| Formula | Symmetry | System | Method | Result | experiment |
|---|---|---|---|---|---|
| gallium phosphide | R-3m, No. 166 | - | GGA-PBE | atomic volume 21.1 Å3/atom | GaP (F-43m): volume 20.24 Å³/atom (diffraction) |
| Pt2Cu2InAl | P-6m2 | - | GGA-PBE | calculated density 12.16 g/cc; ⟨dNN⟩ 2.564 Å; lattice parameter a 4.332 Å; unit-cell edge length c 5.540 Å; mean radius of the first coordination shell around the platinum site 2.689 Å | - |
| LiAgSbNi3O8 | R3m, No. 160 | - | PET-OMat-S (machine-learned potential) | atomic volume 11.5 Å3/atom | - |
| TaPO | C2/m, No. 12 | - | SevenNet-l3i5 (machine-learned potential) | lowest optical-branch frequency at the BZ center (negative for an imaginary mode) 38.31 cm-1 | - |
| In2SeS | - | two-dimensional crystal, +4% uniaxial strain in its plane, at right angles to a shortest lattice vector | GGA-PBEsol | calculated band gap 1.46 eV | - |
| magnesium tin nitride | P3m1, No. 156 | +1.6% biaxial strain in the (11-20) plane | GGA-PBE | strain energy 4.653 meV per atom; ⟨σ∥⟩ (tension positive) 3.339 GPa | - |
| W6PtPd | P4/mmm, No. 123 | - | PET-OMat-S (machine-learned potential) | heat of formation 0.10 eV/atom | - |
| silica | I-4, No. 82 | - | PBE+D3(BJ) | heat of formation -2.65 eV/atom | SiO2 (alpha quartz, P3121): formation enthalpy -3.1471 eV/atom |